LaRh2Si2 in I4/mmm, No. 139, on the lattice of URh2Si2 by AM05 => density of states within about 0.4 eV of the Fermi energy 0.486 states/eV per atom
AgCu2InSe4Ti in P-42m, No. 111 by HSE => theoretical smallest valence-to-conduction band gap at the same k-point 2.126 eV, hole effective mass (harmonic mean over directions) 1.029 m_0
AlHf3N in Cmcm, No. 63 by mBEEF => density of states within about 0.2 eV of the Fermi energy 0.469 states/eV per atom
SiC7 in Cm by PET-OMAD-S (machine-learned potential) => E_f 0.40 eV atom⁻¹
AsC2V4Zn in P-6m2, No. 187, -1.5% uniaxial strain along [11-20] by r²SCAN => volume per atom 11.7 Å³ per atom
CrVO4-type GaO4P, on the lattice of AlPO4 by GGA-PBEsol => theoretical bandgap energy 3.53 eV [experiment: unstrained GaO4P (P3121): band gap 7.1 eV]
GeLaMn2Si in I4mm, No. 107, +1.5% biaxial strain in the (001) plane, other dimensions held by MS-PBEl => net spin moment 1.41 μ_B/atom
BaHfO6P2 in R-3, No. 148 by GGA-PBEsol => hole effective mass (harmonic mean over directions) 0.848 m_0, Voigt–Reuss–Hill shear modulus 37.32 GPa, polycrystalline Young's modulus (Hill) 94.64 GPa, elastic constant C11 132.9 GPa, elastic constant C12 24.06 GPa
rutile VO2 in P42/mnm, +4.5% shear strain between [001] and [100] by BEEF-vdW => density of states within about 0.2 eV of the Fermi energy 0.543 states/eV per atom, degree of spin polarisation around EF 99.49 %, highest spin moment of any atom 1.074 μ_B, E_strain 7.835 meV/atom, tangential stress 5.494 GPa
LaLi6Sc in P4/mmm, No. 123, on the lattice of Mg6LaSc by GGA-PBEsol => density of states within about 0.2 eV of the Fermi energy 1.403 states/eV per atom
Ag2As2S7 in C2/m, No. 12 by GGA-PBEsol => volume per atom 23.1 Å³ per atom
Hf2Mn2Si4VZr in Cm, No. 8, +1.6% uniaxial strain along [010] by HSE => density of states within about 0.2 eV of the Fermi energy 0.357 states/eV per atom, E_strain 2.648 meV/atom, longitudinal stress in uniaxial tension (+) or compression (−) 3.300 GPa
LiMgNaSe4Zr in P2/m, No. 10 by HSE => electron effective mass m* 0.48 m_0
TiSnPt10P2 in I4/mmm by optPBE-vdW => density of states within about 0.4 eV of the Fermi energy 0.576 states/eV per atom
Cu5MnP in P4/mmm, No. 123 by WC => density of states within about 0.2 eV of the Fermi energy 0.478 states/eV per atom, degree of spin polarisation around EF -22.92 %, highest spin moment of any atom 3.640 μ_B
Zn4NiCuGa2 in P4/mmm by GGA-PBEsol => volume per atom 13.7 Å³ per atom
wurtzite InSb in P6_3mc, No. 186, +3.38% shear strain between [11-20] and [0001] by r²SCAN => avg. NN distance rNN 2.830 angstrom, shortest Sb–neighbor distance in the first coordination shell 2.830 angstrom, longest Sb bond length in the first coordination shell 2.847 angstrom
InGaAl5As7 in R3m, on the lattice of InGaAl5P7 by GGA-PBEsol => B0 108 GPa
ordered Sr0.75Ca0.25O in Pm-3m, No. 221 by MACE-MPA-0 (machine-learned potential) => polycrystalline longitudinal elastic wave velocity vl 6.100 km s⁻¹, shear sound speed (polycrystalline) 3.653 km s⁻¹, θD from the mean sound velocity 470.0 K
Hg6PbS8Zn in Pm, No. 6 by GGA-PBEsol => volume per atom 25.5 Å³ per atom
Ba3Br2Si in Immm, No. 71 by WC => theoretical bandgap energy 0.00 eV
Mg5Au3 in Cmmm by HSE (remark: doubtful: it includes the strain energy of another functional's geometry) => E_f -0.48 eV atom⁻¹
Ag2LiS3SeV in Cm, No. 8 by HSE => E_f -0.73 eV atom⁻¹
MoB in I41/amd, +1% uniaxial strain along [001] by r²SCAN => ⟨ε⊥⟩ -0.241 %